Computed values

BaEu₄La (P4/mmm) | r2SCAN | total magnetic moment per atom: 5.26 μB/atom
Mg₄SrEr (I4̄m2) | r²SCAN+SOC | total magnetic moment per atom: 0.45 μB/atom
L10 NiFe, +1.5% [100] uniaxial strain | LDA | total magnetic moment per atom: 1.46 μB/atom; vs lab value: unstrained Fe0.5Ni0.5 (alloy, Fm-3m): saturation moment per atom = 1.65 μB (magnetisation)
Fe₂Al₃ (P3̄m1) | MS-PBEl (remark: not the ground state) | total magnetic moment per atom: 0.79 μB/atom
Ti₂NiGa (P4/mmm), fixed Sc₂NiGa cell | LDA | total magnetic moment per atom: 0.00 μB/atom
Fe₂Pd (Cmmm) | r2SCAN (remark: doubtful: it relaxed to a cell whose proportions differ from the given one's by over 8%) | total magnetic moment per atom: 2.10 μB/atom
BaCu₃O₄ (Cmmm), uniaxial strain ∥ [001]: +4.5%, transverse dimensions constant | HSE06 (remark: doubtful) | total magnetic moment per atom: 0.12 μB/atom
Fe3Ge (Pm-3m), -3% uniaxial strain along [111] | r2SCAN | total magnetic moment per atom: 1.94 μB/atom; vs lab value: unstrained Fe3Ge (cubic L1_2 (ε1), Pm-3m): saturation moment per atom = 1.65 μB (0 K)
CaPtMnSi₂ (I4̄m2) | optB88-vdW | total magnetic moment per atom: 0.25 μB/atom
In₂MnZnF₆ (Fm3̄m) | OFR2 | total magnetic moment per atom: 0.50 μB/atom
Rb₂MoOBr₅ (I4mm), fixed Cs₂MoOBr₅ cell | HSE06 | total magnetic moment per atom: 0.11 μB/atom
MnFeAuAl₃ (I4/mmm) | SCAN+rVV10 | total magnetic moment per atom: 0.79 μB/atom
VTi₂Se₆ (R3̄), fixed SnTi₂Se₆ cell | PBEsol | total magnetic moment per atom: 0.15 μB/atom
EuMnSbF (Pmmn) | HSE06 | total magnetic moment per atom: 0.00 μB/atom
Mn2InGa (P4/mmm) | MS2 | total magnetic moment per atom: 1.32 μB/atom
Co₂Fe₃ (C2/m), under biaxial strain of +2.4% in the (001) plane, other dimensions fixed | LDA | total magnetic moment per atom: 2.35 μB/atom
rhombohedral LaFeO₃, under 7.5 GPa pressure | mBEEF | total magnetic moment per atom: 0.92 μB/atom; vs lab value: LaFeO3 (orthorhombic perovskite, Pnma) at ambient pressure: saturation moment per atom = 0.0088 μB (single crystal, in a saturating field, weak ferromagnetic moment of canted antiferromagnet)
SrMnRuP₂ (I4̄m2) | r2SCAN (remark: not the ground state; doubtful: it relaxed to a cell whose proportions differ from the given one's by over 8%) | total magnetic moment per atom: 0.48 μB/atom
CuCrO2 (Cmcm), at 3 GPa | r2SCAN | total magnetic moment per atom: 0.00 μB/atom
L12 NiPt3 (Pm-3m) | r²SCAN+SOC (remark: doubtful) | total magnetic moment per atom: 0.42 μB/atom
IrCoAl₂ (Fm3̄m), fixed IrRhAl₂ cell | r²SCAN+rVV10 | total magnetic moment per atom: 0.15 μB/atom
HfVF₆ (Fm3̄m) | SCAN+rVV10 | total magnetic moment per atom: 0.38 μB/atom
MnGaSn (I4mm), +1.5% biaxial strain in the (001) plane, other dimensions held | HSE06 | total magnetic moment per atom: 0.00 μB/atom
CoNi₂In₃ (P4/mmm) | r2SCAN | total magnetic moment per atom: 0.24 μB/atom
RuAlCl6 (R-3m), +2% uniaxial strain along [0001] | rVV10 (remark: not the ground state) | total magnetic moment per atom: 0.00 μB/atom
ZrScRu₂Co₄C₂ (I4/mmm) | r2SCAN | total magnetic moment per atom: 0.28 μB/atom
HfVP (P6̄2m) | HSE06 | total magnetic moment per atom: 0.49 μB/atom
Fe₂Co₃Pt (P4mm) | PBEsol+SOC | total magnetic moment per atom: 1.86 μB/atom
WCoRu (Imm2) | optB88-vdW | total magnetic moment per atom: 0.30 μB/atom
CrHfAs₂ (P3̄m1), (0001) biaxial strain, ε = +2% | LDA | total magnetic moment per atom: 0.00 μB/atom
ε-Co₃N | AM05 | total magnetic moment per atom: 0.62 μB/atom
Co₃Al (I4/mmm) | HSE06 | total magnetic moment per atom: 1.30 μB/atom